Computed values

According to PBEsol, PtIn2 (Fm-3m) has a volume of 22 Å³/atom. When it is measured, the volume is 21.37 Å³/atom (diffraction).
At the PET-OMAD-S (machine-learned potential) level, LaZn (Pm-3m) shows a volume of 25 Å³/atom. As measured, it has a volume of 26.37 Å³/atom (diffraction).
According to revPBE, RuRhAl2 (P4/mmm) (2 + 2 superlattice) has a volume of 14 Å³/atom.
At the PBEsol level, CaC2-I (-3% uniaxial strain along [110]) shows a volume of 15 Å³/atom. In the lab, unstrained CaC2 (P-1) shows a volume of 16.32 Å³/atom (diffraction).
According to AM05, CaNi2P2 (I4/mmm) has a volume of 14 Å³/atom.
According to PET-OMAD-S (machine-learned potential), AuCu3-type LaTl3 has a volume of 28 Å³/atom.
According to PBEsol, nickeline (NiAs) (P63/mmc) (+1% biaxial strain in the (11-20) plane) has a volume of 14 Å³/atom. When unstrained NiAs (P63/mmc) is measured, the volume is 14.07 Å³/atom (diffraction).
At the PBE level, LiBi (P4/mmm) shows a volume of 24 Å³/atom.
At the PET-OMAD-S (machine-learned potential) level, NbZr2CN2 (P3m1) shows a volume of 12 Å³/atom.
According to PET-OMat-S (machine-learned potential), T2-MgAl2C2 (P-3m1) (+1.6% biaxial strain in the (11-20) plane) has a volume of 12 Å³/atom. As measured, unstrained MgAl2C2 (P-3m1) has a volume of 11.49 Å³/atom (298 K, diffraction).
At the WC level, rock-salt AgCl (Fm-3m) (started as P21/m) shows a volume of 21 Å³/atom. In experiments on it, the volume is 21.33 Å³/atom (diffraction).
At the PBEsol level, sphalerite ZnSe shows a volume of 22 Å³/atom. In experiments on it, the volume is 22.76 Å³/atom (diffraction).
At the PET-OMAD-S (machine-learned potential) level, TaC2 (P6/mmm) shows a volume of 9 Å³/atom.
At the PET-MAD-S 1.6 (machine-learned potential) level, O3-NaCoO2 (R-3m) shows a volume of 9 Å³/atom.
According to optB88-vdW, body-centered cubic Rb has a volume of 72 Å³/atom. Experiment gives Rb (Im-3m) a volume of 88.37 Å³/atom (77 K, diffraction).
At the r²SCAN level, HfTi2NbN4 (P-6m2) shows a volume of 10 Å³/atom.
According to r²SCAN, cubic BaCl2 has a volume of 33 Å³/atom. In experiments on BaCl2 (Fm-3m), the volume is 32.95 Å³/atom (diffraction).
At the PBEsol level, D022 VAl3 (+4.5% uniaxial strain along [110]) shows a volume of 15 Å³/atom.
At the PBEsol level, LuNi2B2C (I4/mmm) shows a volume of 10 Å³/atom.
According to PBE+D3, CaF2 (Fm-3m) has a volume of 14 Å³/atom. In experiments on CaF2 (Fm-3m), the volume is 13.50 Å³/atom (100 K, diffraction).
At the PBEsol level, TaHfC2 (P-3m1) shows a volume of 12 Å³/atom.
At the PBEsol level, Au2AgSn (P-6m2) shows a volume of 21 Å³/atom.
At the PET-MAD-S 1.6 (machine-learned potential) level, B3N2As (I-4m2) shows a volume of 8 Å³/atom.
According to r²SCAN, beta-Li3Sb (-1.5% uniaxial strain along [111]) has a volume of 17 Å³/atom. When unstrained Li3Sb (Fm-3m) is measured, the volume is 17.75 Å³/atom (diffraction).
At the PBEsol level, zinc-blende BeSe (F-43m) shows a volume of 17 Å³/atom.
According to r²SCAN, NbAlC (P4/nmm) has a volume of 13 Å³/atom.
According to optB88-vdW, TiSi (Fm-3m) has a volume of 17 Å³/atom.
According to PBE+D3(BJ), InAl3Sb2As2 (P-4m2) has a volume of 27 Å³/atom.
According to PET-OMAD-S (machine-learned potential), PtCu3 (Pm-3m) (at 9 GPa) has a volume of 12 Å³/atom.
At the r²SCAN level, Ba (I4/mmm) shows a volume of 65 Å³/atom. In experiments on Ba (Im-3m), the volume is 63.44 Å³/atom (300 K, diffraction).
At the r²SCAN level, AlB2-type TaB2 (P6/mmm) (-2.4% uniaxial strain along [11-20]) shows a volume of 9 Å³/atom. Measurements on unstrained TaB2 (P6/mmm) find a volume of 8.98 Å³/atom (diffraction).
At the SevenNet-0 (machine-learned potential) level, RhCu (P3m1) shows a volume of 13 Å³/atom.